Formula & Symmetry & Case & Functional & Remark & Result & measured \\
\hline
CdZnSn₂O₆ & R3 & -2.4% (0001) biaxial strain & DFT (PBE) & - & unit-cell parameter a 5.347 Å; unit-cell edge length c 15.04 Å; crystallographic density Dx 6.839 g/cm^3; avg. NN distance rNN 2.069 Å; minimum first-shell distance around Zn 2.060 Å; longest Zn bond length in the first coordination shell 2.060 Å & - \\
HfSiO4 & Cmmm & - & BLYP & - & lowest optical phonon frequency at Γ (imaginary shown as negative) 148.7 cm-1 & - \\
BaSrTi₂O₆ & Cm & +4.5% (001) biaxial strain & DFT (PBEsol) & - & V/N 13 A^3/atom & - \\
rutile GeO₂ & P4₂/mnm & [100], [001] shear strain component = +6.75% & DFT-LDA & - & energy relative to the unstrained structure 18.46 meV/atom; tangential stress 9.175 GPa & - \\
InGaZnO4 & R3m & -1.6% biaxial strain in the (0001) plane & DFT (PBE) & - & perpendicular strain ε⊥ along the (0001) normal 1.484 % & - \\
TiPtSe₂Te₂ & P3̄m1 & at a pressure of 4 GPa & DFT (PBEsol) & - & magnetic moment per atom 0.0 Bohr magnetons per atom & - \\
ordered Nb₀.₅Ta₀.₅Co₃ & P4/mmm & - & DFT (PBE) & - & V/N 12 A^3/atom & - \\
ordered In₀.₅Ga₀.₅Se & P3̄m1 & (0001)-plane biaxial strain: +2.4%, cell clamped out of plane & PBE+D3(BJ) & - & energy relative to the unstrained structure 8.461 meV/atom; mean biaxial stress (tension positive) 2.059 GPa & - \\
ScGaAlN₃ & I4mm & -2% (001) biaxial strain & DFT (PBE) & - & reciprocal of the direction-averaged inverse hole effective mass 0.301 mₑ & - \\
RhPt₃O₈ & P2/m & - & DFT (PBEsol) & doubtful & density of states within about 0.4 eV of the Fermi energy 0.364 states/eV per atom; spin polarisation in the vicinity of the Fermi level -13.18 % & - \\
diamond cubic Si & Fd3̄m & - & GFN1-xTB (tight binding) & - & V/N 22 A^3/atom & volume 20.02 Å³/atom (298 K, diffraction) \\
Sn2SSe & P4/mmm & -0.8% uniaxial strain along [100] & DFT (PBEsol) & without LO-TO splitting & ω_max(Γ) 98 cm-1 & - \\
Rb2Sn2O5 & P4/mmm & - & DFT (PBE) & without LO-TO splitting & ω_max(Γ) 598 cm-1 & - \\
ordered Si₀.₅Ge₀.₅ & Pmna & -2% (001) biaxial strain & r2SCAN meta-GGA & - & lowest optical phonon frequency at Γ (imaginary shown as negative) 78.95 cm-1 & - \\
Hf₂ZrS₄Se₂ & - & 2D form, uniaxial ε = +1.6% along the shortest lattice translation & DFT (PBEsol) & - & energy relative to the unstrained structure 2.223 meV/atom; uniaxial stress (tension positive) 1.162 N/m & - \\
Hf2AlB2 & Cmmm & - & SevenNet-l3i5 (machine-learned potential) & - & formation enthalpy -0.8 eV per atom & - \\
Ta₂O₅ & C2/m & - & DFT (PBEsol) & - & V/N 18 A^3/atom & Ta2O5 (Pmmm): volume 12.73 Å³/atom (diffraction) \\
CeZr & R3̄m & - & DFT (PBEsol) & doubtful & unit-cell edge length c 16.13 Å & - \\
ordered Sc₀.₅Al₀.₅N & C2/m & - & PBEsol0 & - & theoretical min. direct gap 4.150 eV & - \\
PtZnAl₂ & P3̄m1 & - & DFT (PBEsol) & - & V/N 17 A^3/atom & - \\
B₃Al₂Sb₅ & I4̄m2 & (001)-plane biaxial strain: +1%, cell clamped out of plane & CHGNet 0.3.0 (machine-learned potential) & doubtful: it relaxed to a cell whose proportions differ from the given one's by over 8% & energy relative to the unstrained structure 3.049 meV/atom; mean biaxial stress (tension positive) 2.063 GPa & - \\
WMoS₂Se₂ & - & 2D form & GFN1-xTB (tight binding) & without LO-TO splitting & ω_max(Γ) 399 cm-1 & - \\
AuCuSnBi & P3m1 & - & DFT (PBEsol) & - & unit-cell parameter a 4.365 Å; unit-cell edge length c 5.267 Å; crystallographic density Dx 11.24 g/cm^3; avg. NN distance rNN 2.688 Å & - \\
TiTaAl2 & C2/m & +1.5% uniaxial strain along [010] & r2SCAN meta-GGA & - & V/N 16 A^3/atom & - \\